Simulation summary

According to DD-RSH-CAM with spin-orbit coupling, PbC2O4 (C2/c) has a calculated excess of the smallest direct bandgap over the fundamental bandgap at the DD-RSH-CAM level of 0.02 eV.

At the HSE06 level, Sr14Nb6O29 (P1) shows a calculated energy gap of 5.1 eV.

According to r2SCAN, Pr<sub>5</sub>Eu (Cmmm) (remark: 4f moments left out) has a magnetic moment of 1.3 Bohr magnetons per atom.

At the HSE06, as a correction to r2SCAN+rVV10 level, ordered Ga<sub>0.5</sub>Al<sub>0.5</sub>P(100) (P-4m2) shows an IP (HSE06) of 5.97 eV and a HSE06 electron affinity of the most stable surface of 3.70 eV.

According to r2SCAN, In<sub>3</sub>VO<sub>6</sub> (R-3) has a mean atomic volume of 12 A^3/atom.

At the r2SCAN+rVV10 level, Na2Cu(C3H2O3N3)4·6H2O (P-1) shows a density ρ of 2.06 g cm⁻³, a formation energy ΔE<sub>cp</sub> relative to the most competing phases of 18 meV/atom and a cohesion energy of 4.78 eV atom⁻¹.

At the r2SCAN level, ZrTiMo(103) (Imma) shows a surface formation energy of 2.1 J m⁻².

According to r2SCAN+rVV10, Dy5Ru2Te2 (Cmce) has a density ρ of 9.18 g cm⁻³, a formation energy ΔE<sub>cp</sub> relative to the most competing phases of 12 meV/atom and a total density of states (TDOS) at E<sub>F</sub> of 0.39 per eV per atom.

According to r2SCAN, CuBS2 (I-42d) has a density ρ of 4.09 g cm⁻³, a formation energy ΔE<sub>cp</sub> relative to the most competing phases of -16 meV/atom and a cohesion energy of 4.44 eV atom⁻¹.

At the r2SCAN level, PbTiS2 (R-3m) shows a ΔE<sub>f</sub> of -1.2 eV atom⁻¹.

At the HSE06 level, hexagonal lanthanum(III) oxide (P-3m1) shows a mean atomic volume of 16 A^3/atom. Experiment gives La2O3 (Ia-3) a volume of 18.62 Å³/atom (diffraction).

At the DD-RSH-CAM with spin-orbit coupling level, NaZn<sub>2</sub>GaTe<sub>4</sub> (I-42m) shows a calculated energy gap of 2.1 eV.